Computed values

Task: estimate the CAM-B3LYP result for Cs2CuBrCl6 (space group I4/mmm) (+1.5% shear strain between [001] and [100]).
Answer: calculated lowest direct band-gap energy E_dir 4.185 eV

Task: estimate the WC result for RbFeF₆ (space group R3̄m) (120° spin-spiral state).
Answer: calculated VBM–CBM gap 1.7 eV

Experimentally, NaBiW2O8 (alloy, I41/a) has a band gap of 3.47 eV (optical absorption).
Q: What does mBJ give for NaBiW2O8 (space group C2/m)?
A: The calculated lowest direct band-gap energy E_dir is 4.104 eV.

In experiments on unstrained Cu2ZnGeS4 (phase not stated), the band gap is 2.2 eV.
Task: estimate the SCAN result for Cu2ZnGeS4 (space group Ama2) (-2% biaxial strain in the (001) plane) (remark: doubtful: the result may owe much to the strain of another method's geometry).
Answer: calculated VBM–CBM gap 0.5 eV

Q: What does PBEsol+DMFT give for MnTe₂ (manganese ditelluride) (space group Cmce) (-1.6% equibiaxial strain in (001))?
A: The maximum dynamically screened moment of a d shell in the paramagnetic state is 2.962 Bohr magnetons and the max. instantaneous d moment is 3.225 Bohr magnetons.

Q: What does DFT-PBEsol give for Ca3PbSe4 (space group Imma) (remark: doubtful)?
A: The electron band mass is 0.20 m_0.

Task: estimate the r²SCAN+rVV10 result for C₆H₉BrN₂S₂ (space group C2/c) (remark: doubtful).
Answer: mh* (harmonic average over directions) 6.709 m_0

Task: estimate the DFT-PBEsol result for FeTeSe (space group P2/m).
Answer: cell volume per atom 18 Å³/atom

Q: What does DFT-PBEsol give for Tl₂SrZn₂S₄ (space group C2/m)?
A: The electron band mass is 0.25 m_0.

Task: estimate the PET-OMat-S (machine-learned potential) result for TaAl₂C₂ (space group P6₃/mmc).
Answer: lowest zone-center optical phonon frequency (negative if imaginary) 31.71 cm^-1

Q: What does DFT-r2SCAN give for ordered SrAu₅Al₀.₅Ga₀.₅ (space group P4̄m2) (uniaxial strain ∥ [001]: -3%)?
A: The unit-cell edge length a is 7.281 Å, the c-axis length is 5.167 Å, the density ρ is 13.59 g/cm3, the ⟨dNN⟩ is 2.790 Å, the minimum first-shell distance around Au is 2.583 Å and the maximum distance from Au to its first-shell neighbors is 3.266 Å.

Task: estimate the MACE-MPA-0 (machine-learned potential) result for Mn2FePtPd2 (space group P4mm) (remark: not the ground state).
Answer: polycrystalline shear modulus in the Voigt-Reuss-Hill approximation 62.02 GPa, VRH-averaged elastic modulus E 164.5 GPa, C11 220.1 GPa, C12 93.24 GPa, C13 148.2 GPa and C33 220.3 GPa

Q: What does DFT-HSE06 give for RhPtNiGa (space group F-43m)?
A: The magnetic moment per atom is 0.3 μB per atom.

Q: What does PET-OMat-S (machine-learned potential) give for FeNiLi₂ (space group P4mm)?
A: The polycrystalline shear modulus in the Voigt-Reuss-Hill approximation is 21.14 GPa, the VRH-averaged elastic modulus E is 54.27 GPa, the C11 is 105.8 GPa, the C12 is 8.89 GPa, the C13 is 26.43 GPa and the C33 is 52.33 GPa.

Q: What does PET-OMAD-S+D3(BJ) (machine-learned potential) give for Au₂SnS₂Se (space group Cmc2₁)?
A: The lowest zone-center optical phonon frequency (negative if imaginary) is 27.96 cm^-1.

Q: What does DFT-PBEsol give for Mn₂P₂O₇ (manganese(II) pyrophosphate) (space group C2/m) (same cell size and shape as Co₂P₂O₇)?
A: The maximum local spin moment is 4.477 Bohr magnetons.

Experiment gives CdO (Fm-3m) an optical gap of 2.3 eV (undoped).
Q: What does optB86b-vdW give for CdO (cadmium(II) oxide) (space group Fm3̄m) (-0.8% equibiaxial strain in (001))?
A: The calculated VBM–CBM gap is 0.0 eV.

Q: What does PET-OMat-S (machine-learned potential) give for Sr₃As₂ (strontium arsenide) (space group Fdd2)?
A: The cell volume per atom is 38 Å³/atom.

Task: estimate the PBEsol0 result for CdZn₅Se₄Te₂ (space group P31m) (-0.8% equibiaxial strain in (0001)).
Answer: calculated lowest direct band-gap energy E_dir 2.347 eV

Task: estimate the DFT-PBEsol result for Na₂MnI₆ (space group Fm3̄m).
Answer: cell volume per atom 35 Å³/atom

Q: What does HSE06+D3(BJ) give for C₄H₅BrN₂O (space group P1̄) (pressurized to 3 GPa)?
A: The calculated lowest direct band-gap energy E_dir is 4.651 eV.

Q: What does DFT-PBEsol give for Co₂Pt₅Ni₅ (space group C2/m)?
A: The cell volume per atom is 13 Å³/atom.

Q: What does rev-vdW-DF2 give for Nb2Sn3SSe9 (space group P3m1)?
A: The cell volume per atom is 24 Å³/atom.

Q: What does PET-OMat-S (machine-learned potential) give for Ca₂Ga₂O₅ (space group Ima2)?
A: The cell volume per atom is 13 Å³/atom.

Task: estimate the BEEF-vdW result for Ta2GeSeTe (space group P3m1).
Answer: cell volume per atom 23 Å³/atom

Q: What does PET-OMat-S (machine-learned potential) give for Nb2IrGa3 (space group R-3m)?
A: The polycrystalline shear modulus in the Voigt-Reuss-Hill approximation is 77.86 GPa, the VRH-averaged elastic modulus E is 201.4 GPa, the C11 is 239.8 GPa, the C12 is 82.32 GPa, the C13 is 138.7 GPa and the C33 is 300.0 GPa.

Task: estimate the DFT-HSE06 result for Ni2Pd2Au3In2 (space group P-1) (P-1 order with 57% unlike pairs).
Answer: calculated VBM–CBM gap 0.0 eV

Task: estimate the DFT-HSE06 result for Sc₄C₃ (space group I4̄3d).
Answer: calculated VBM–CBM gap 1.0 eV

Task: estimate the DFT-PBEsol result for Cs₃TaO₂S₂ (space group Imm2).
Answer: electron band mass 0.54 m_0

Q: What does GW (G0W0@PBE) give for CsRbBrI (space group P4/mmm)?
A: The calculated lowest direct band-gap energy E_dir is 6.009 eV.

Task: estimate the DFT-r2SCAN result for Ti2W10Al3Cu (space group Fmm2) (+4.5% biaxial strain in the (001) plane, other dimensions held).
Answer: ⟨dNN⟩ 2.596 Å, minimum first-shell distance around Cu 2.757 Å and maximum distance from Cu to its first-shell neighbors 2.882 Å

Q: What does DFT-HSE06 give for InAl₅PSb₅ (space group P3m1)?
A: The calculated lowest direct band-gap energy E_dir is 0.395 eV.